DFT (LDA) run on monoclinic Co3Ni2Si10 (C2/m), -3% uniaxial strain along [100] finished: average volume per atom = 12.1 A^3/atom
DFT (PBEsol) run on orthorhombic SnTeO5 (Amm2) finished: average volume per atom = 14.2 A^3/atom
SevenNet-l3i5 (machine-learned potential) run on triclinic MgCdZn2O4 (P1) finished: average volume per atom = 13.4 A^3/atom
DFT (r2SCAN) run on tetragonal ordered Hf0.5Zr0.5O2 (P-4m2), -1% biaxial strain in the (001) plane finished: average volume per atom = 10.9 A^3/atom
MACE-MPA-0 (machine-learned potential) run on ScBiO3 (R3c) finished: average volume per atom = 14.2 A^3/atom; vs expt.: ScBiO3 (C2): volume = 13.73 Å³/atom (diffraction)
PET-MAD-S 1.6 (machine-learned potential) run on orthorhombic AgCuHgI4 (P222), +2% biaxial strain in the (001) plane finished: average volume per atom = 36.3 A^3/atom
PET-OMAD-S (machine-learned potential) run on cubic MgZnAl4O8 (F-43m) finished: average volume per atom = 9.5 A^3/atom
PET-MAD-S 1.6 (machine-learned potential) run on Y2PF3 (Cmmm), at 6 GPa finished: average volume per atom = 22.0 A^3/atom
DFT (PBEsol) run on hexagonal YFe5 (P6/mmm), -2% biaxial strain in the (0001) plane finished: average volume per atom = 13.1 A^3/atom; vs expt.: unstrained YFe5 (P6/mmm): volume = 13.90 Å³/atom (diffraction)
DFT (PBEsol) run on monoclinic WO3 (P21/c), -1% biaxial strain in the (001) plane finished: average volume per atom = 13.5 A^3/atom; vs expt.: unstrained WO3 (P21/c): volume = 13.24 Å³/atom (diffraction)
PET-MAD-S 1.6+D3(BJ) (machine-learned potential) run on Ga3AlO6 (Cm), at 4 GPa finished: average volume per atom = 10.0 A^3/atom
RPBE run on SrPbTi2O6 (P4/mmm) finished: average volume per atom = 12.7 A^3/atom
RPBE run on orthorhombic Al3PAs2 (Imm2) finished: average volume per atom = 23.3 A^3/atom
DFT (PBE) run on trigonal BVCSn (P3m1) finished: average volume per atom = 13.4 A^3/atom
DFT (PBEsol) run on Ba2TiSnO6 (P4/mmm) finished: average volume per atom = 13.4 A^3/atom
AM05 run on ZnTe (P6422) finished: average volume per atom = 25.3 A^3/atom; vs expt.: ZnTe (F-43m): volume = 28.22 Å³/atom (diffraction)